DFT results

1. c-boron nitride, (110) face, slab thickness = 7.7 Å: PBE0@PBE calculated smallest direct gap 5.364 eV [experiment: BN (hexagonal (layered), P63/mmc): smallest direct gap 6.42 eV (film, 300 K, photocurrent excitation spectroscopy)]
2. hexagonal Ag2O (space group P-3m1), neutral Ag vacancy, 27-atom cell: PBE average DOS within approximately ±0.4 eV of the Fermi level 0.619 states/eV per atom
3. ordered Na0.5Li0.5TiO2 (space group C2/m, No. 12): LDA average DOS within approximately ±0.2 eV of the Fermi level 0.441 states/eV per atom
4. Rb2MnS2 (space group Ibam, No. 72), neutral manganese vacancy, relative to the pure elements, supercell of 30 atoms: r²SCAN (remark: not the ground state) defect formation enthalpy ΔHf 2.88 eV
5. InGaAlSb3 (space group Cm, No. 8): PBEsol smallest interatomic separation 2.644 Å
6. β-lead(II) oxide (space group Pbcm, No. 57): MACE-MPA-0+D3(BJ) (machine-learned potential) atomic volume 19.4 Å^3/atom [experiment: volume 19.08 Å³/atom (diffraction)]
7. GeTi2O6 (space group C2), (001) surface, 11.9 Å film: PBE CBM depth below vacuum 3.65 eV
8. Ti2CN (space group R-3m, No. 166), neutral nitrogen-on-carbon antisite, 28-atom supercell: PBEsol average outward displacement of the defect's nearest neighbors 0.005 Å, largest displacement of a host atom 0.009 Å
9. bcc potassium, (111) face, slab thickness = 7.6 Å: r²SCAN calculated bandgap energy 0.00 eV [experiment: bulk K (bcc, Im-3m): band gap 0 eV (a metal, no gap)]
10. Ni3PdSi4 (space group Pm, No. 6), indium-for-silicon substitution (site 4 of 4), 6.25% In doping: PBEsol average DOS within approximately ±0.4 eV of the Fermi level 0.284 states/eV per atom
11. Zn6S5Te (space group P3m1, No. 156), antimony-for-zinc substitution (site 2 of 6), substitution level 1/18: PBE unit-cell parameter a 3.972 Å, c 19.57 Å, mean dopant–neighbour distance over the 4 closest atoms 2.797 Å, atomic volume change ΔΩ/Ω0 2.742 %
12. Pb3Sn (space group C2/m, No. 12): PBEsol formation energy per atom 0.00 eV/atom
13. sodium bismuth sulfide (space group R-3m, No. 166), (11-20) face, slab thickness = 4.0 Å: HSE06@PBE calculated bandgap energy 3.06 eV [experiment: NaBiS2 (alloy, Fm-3m): band gap 1.4 eV (nanostructure, optical absorption)]
14. B2 HfCo (space group Pm-3m): PBE (remark: not the ground state) average DOS within approximately ±0.2 eV of the Fermi level 0.581 states/eV per atom, ⟨vF⟩ 4.650 10⁵ m/s, spin polarization near the Fermi level 40.42 %, maximum atom-resolved spin moment 1.132 Bohr magnetons
15. chalcopyrite zinc germanium arsenide (space group I-42d, No. 122): PBEsol C44 52.28 GPa, νH 0.254, longitudinal sound speed in the polycrystalline material 4.772 km/s, transverse acoustic velocity vT in polycrystalline form 2.741 km/s, Debye temperature from elastic constants 321.7 K [experiment: transverse speed of sound 2.73 km/s, Debye temperature 263 K (from elastic constants)]
16. Fe4Co (space group C2/c, No. 15): PBEsol unit-cell parameter a 10.59 Å, b-axis lattice constant 4.203 Å, c 4.554 Å, calculated density 9.546 g/cm^3, nearest-neighbor distance averaged over all atoms 2.367 Å, lattice angle β of the conventional cell 104.3 deg
17. ordered CuIn0.25Ga0.75O2 (space group P2/m, No. 10), silicon-for-gallium substitution (site 1 of 3), substitution level 1/6: r²SCAN substitution energy 0.27 eV
18. TaNbC (space group P3m1, No. 156), (11-20) face, slab thickness = 9.3 Å: PBEsol average DOS within approximately ±0.2 eV of the Fermi level 0.589 states/eV per atom
19. CsRbPtCl6 (space group F-43m, No. 216): RPBE atomic volume 32.1 Å^3/atom
20. Fe3Ni2 (space group C2/m, No. 12): PET-OMat-S (machine-learned potential) formation energy per atom 0.01 eV/atom
21. 1T-tin diselenide (space group P-3m1, No. 164), isolated sheet, 3L: HSE06@PBE calculated smallest direct gap 1.531 eV [experiment: bulk SnSe2 (CdI2 type, P-3m1): smallest direct gap 1.97 eV (single crystal, 77 K, allowed direct transitions, optical absorption edge)]
22. PtPdNi2Si2Ge2 (space group Pm): PBE (remark: doubtful: it includes the strain energy of another functional's geometry) PtPdNi2Ge4–PtPdNi2Si4 mixing energy (Pm endmembers as reference) 12.15 meV atom⁻¹
23. BNbO4 (space group I4_1/amd, No. 141), tungsten-for-niobium substitution, substitution level 1/6: LDA unit-cell parameter a 6.190 Å, c 5.427 Å, mean dopant–neighbour distance over the 8 closest atoms 2.037 Å, atomic volume change ΔΩ/Ω0 0.128 %
24. Ca3H2I4 (space group I4/mmm), (100) surface, 8.9 Å film: PBEsol CBM depth below vacuum 3.00 eV